{"compound": "tetragonal Na2PdH4", "space_group": "I4/mmm, No. 139", "system": "Fe-for-Pd substitution (FePd), 1 in every 4 substituted", "method": "r²SCAN", "remark": "doubtful", "lattice constant c [Å]": 6.449, "change in volume per atom [%]": -0.375}
{"compound": "hexagonal BaPd2Ge (11-20) surface", "space_group": "P6_3/mmc, No. 194", "system": "film thickness 10.9 Å", "method": "r²SCAN", "work function [eV]": 3.15}
{"compound": "triclinic RbAg3Te2", "space_group": "P-1, No. 2", "system": "Co-for-Ag substitution (CoAg) (next to 7 Ag and 3 Te), 1 in every 18 substituted", "method": "HSE06", "calculated widest gap near the Fermi level [eV]": 1.079, "calculated gap between filled and empty levels [eV]": 1.079, "net spin moment of the cell [μB]": 2, "largest spin moment on one atom [μB]": 1.949}
{"compound": "tetragonal Sr2Au", "space_group": "I4/mcm, No. 140", "system": "Zn-for-Au substitution (ZnAu), 1 in every 8 substituted", "method": "r²SCAN+SOC", "density of states within about 0.4 eV of the Fermi level [states/eV per atom]": 0.763}
{"compound": "trigonal Rb2NaIrCl6 (11-20) surface", "space_group": "P-3m1, No. 164", "system": "film thickness 7.0 Å", "method": "r²SCAN", "calculated band gap [eV]": 2.53}
{"compound": "cubic ZrNiCu4", "space_group": "F-43m, No. 216", "system": "vanadium-for-Zr substitution, with 12.5% vanadium", "method": "GGA-PBEsol", "density of states within about 0.4 eV of the Fermi level [states/eV per atom]": 0.513}
{"compound": "tetragonal Co3PtNi2 (001) surface", "space_group": "I4_1/amd, No. 141", "system": "film thickness 21.0 Å", "method": "r²SCAN", "surface energy [J/m²]": 2.56}
{"compound": "tetragonal W5As4 (110) surface", "space_group": "I4/m, No. 87", "system": "film thickness 13.6 Å", "method": "r²SCAN", "surface energy [J/m²]": 1.09}
{"compound": "LaZr2Sn", "space_group": "Cmcm", "system": "(001) surface, 4.4 Å film", "method": "r²SCAN", "remark": "doubtful: it includes the strain energy of another functional's geometry", "surface energy [J/m²]": 1.29}
{"compound": "orthorhombic FrAuSe", "space_group": "Cmcm, No. 63", "system": "Hg-for-Au substitution (HgAu), with 12.5% mercury", "method": "DD-r²SCANH", "remark": "doubtful", "calculated widest gap near the Fermi level [eV]": 1.815}
{"compound": "orthorhombic SrAg2GaSn (010) surface", "space_group": "Imm2, No. 44", "system": "film thickness 6.7 Å", "method": "vdW-DF3-opt2", "work function [eV]": 3.96}
{"compound": "rhombohedral Ba4N2HI", "space_group": "R-3m, No. 166", "system": "S-for-I substitution (SI), 1 in every 4 substituted", "method": "HSE06", "calculated widest gap near the Fermi level [eV]": 1.337, "calculated gap between filled and empty levels [eV]": 0.000, "net spin moment of the cell [μB]": 1, "largest spin moment on one atom [μB]": 0.406}
{"compound": "monoclinic NaSbSe2", "space_group": "C2/m, No. 12", "method": "CAM-B3LYP", "calculated band gap [eV]": 3.57, "measured": "NaSbSe2 (Fm-3m): band gap 1.3 eV (298 K, approximate)"}
{"compound": "rhombohedral tungsten diboride (WB2)", "space_group": "R-3m, No. 166", "system": "(11-20) slab, film thickness 9.0 Å", "method": "r²SCAN+SOC", "density of states within about 0.2 eV of the Fermi level [states/eV per atom]": 0.368}
{"compound": "orthorhombic Pt13Ag3", "space_group": "Amm2, No. 38", "method": "r²SCAN", "density of states within about 0.4 eV of the Fermi level [states/eV per atom]": 1.146}
{"compound": "Zn-kapellasite (H6Cu3ZnO6Cl2)", "system": "Ag-for-Cu substitution (AgCu), 1 in every 6 substituted", "method": "HSE06", "remark": "doubtful: the moment doesn't fit the electron count, so bands are partly filled on this k-mesh", "calculated widest gap near the Fermi level [eV]": 2.082, "calculated gap between filled and empty levels [eV]": 0.000, "net spin moment of the cell [μB]": 5, "largest spin moment on one atom [μB]": 0.744}
{"compound": "Cd5Hg3Te8", "space_group": "P-4", "method": "HSE06", "lattice constant a [Å]": 6.562, "lattice constant c [Å]": 13.13}
{"compound": "rhombohedral Y6LaSbO12", "space_group": "R-3, No. 148", "method": "TM", "remark": "doubtful: it includes the strain energy of another functional's geometry", "energy of mixing from Y3SbO6 and Y3LaO6 in the R-3 structure [meV/atom]": 8.863}
{"compound": "tetragonal V2Ni9Ge", "space_group": "P4/mmm, No. 123", "system": "neutral Ge vacancy (Vac_Ge), 48 atoms/cell", "method": "r²SCAN", "density of states within about 0.4 eV of the Fermi level [states/eV per atom]": 0.867, "spin polarisation near the Fermi level [%]": 28.01, "net spin moment of the cell [μB]": 3.242, "largest spin moment on one atom [μB]": 0.461}
{"compound": "CaLa2Ag6", "space_group": "P6/mmm", "system": "(10-10) surface, 21.4 Å film", "method": "GGA-PBEsol", "density of states within about 0.2 eV of the Fermi level [states/eV per atom]": 0.714}
{"compound": "trigonal BaAlP2O8", "space_group": "P-3m1, No. 164", "system": "Te-for-P substitution (TeP), with 25% tellurium", "method": "r²SCAN", "density of states within about 0.4 eV of the Fermi level [states/eV per atom]": 0.379}
{"compound": "Hf3PdCoCuAl3", "space_group": "P-6", "method": "r²SCAN", "lattice constant a [Å]": 7.044, "lattice constant c [Å]": 3.373, "density [g/cm³]": 9.684, "mean distance to the nearest neighbour [Å]": 2.556, "mean distance from Pd to its 9 nearest neighbours [Å]": 2.770}
{"compound": "monoclinic Ga5N3As2", "space_group": "C2, No. 5", "method": "LDA", "remark": "doubtful: it includes the strain energy of another functional's geometry", "energy of formation [eV per atom]": -0.40}
{"compound": "Sr-åkermanite (distrontium magnesium disilicate)", "space_group": "P-42_1m, No. 113", "system": "La-for-Sr substitution (LaSr), 1 in every 8 substituted", "method": "HSE06", "remark": "doubtful: it includes the strain energy of another functional's geometry", "substitution energy [eV]": 1.62}
{"compound": "NbAsO5", "space_group": "P4/n", "method": "SG4", "calculated widest gap near the Fermi level [eV]": 2.966, "calculated gap between filled and empty levels [eV]": 2.966}
{"compound": "tetragonal trimanganese dinitride (Mn3N2)", "space_group": "P4/mmm, No. 123", "method": "PBEsol+DMFT", "largest lasting moment of a d shell in the paramagnet [μB]": 4.196, "largest instantaneous moment of a d shell [μB]": 4.300}
{"compound": "GeSi4", "space_group": "I41/amd", "system": "P substituting for Ge, 1 in 10", "method": "OFR2", "calculated widest gap near the Fermi level [eV]": 0.586, "calculated gap between filled and empty levels [eV]": 0.000, "measured": "Si0.8Ge0.2 (alloy, amorphous): optical gap 1.62 eV (film, hydrogenated (a-Si1-xGex:H), glow discharge)"}
{"compound": "wolframite-type gallium orthoniobate", "method": "SevenNet-0 (machine-learned potential)", "volume [Å³ per atom]": 11.0, "measured": "GaNbO4 (C2): volume 12.59 Å³/atom (diffraction)"}
{"compound": "monoclinic ZnAl3", "space_group": "C2/m, No. 12", "method": "vdW-DF3-opt1", "density of states within about 0.2 eV of the Fermi level [states/eV per atom]": 0.367, "mean Fermi velocity [10⁵ m/s]": 11.06}
{"compound": "V4NiGa", "space_group": "Cmmm", "system": "(100) surface, 5.9 Å film", "method": "SevenNet-0 (machine-learned potential)", "surface energy [J/m²]": 2.36}
{"compound": "trigonal PbVAsO6 (11-20) surface", "space_group": "P312, No. 149", "system": "film thickness 7.5 Å", "method": "r²SCAN+rVV10", "surface energy [J/m²]": 0.68}
{"compound": "tetragonal MnCo4 (110) surface", "space_group": "I4/m, No. 87", "system": "film thickness 3.9 Å", "method": "HSE12", "density of states within about 0.2 eV of the Fermi level [states/eV per atom]": 0.177, "spin polarisation near the Fermi level [%]": 18.76, "largest spin moment on one atom [μB]": 3.967}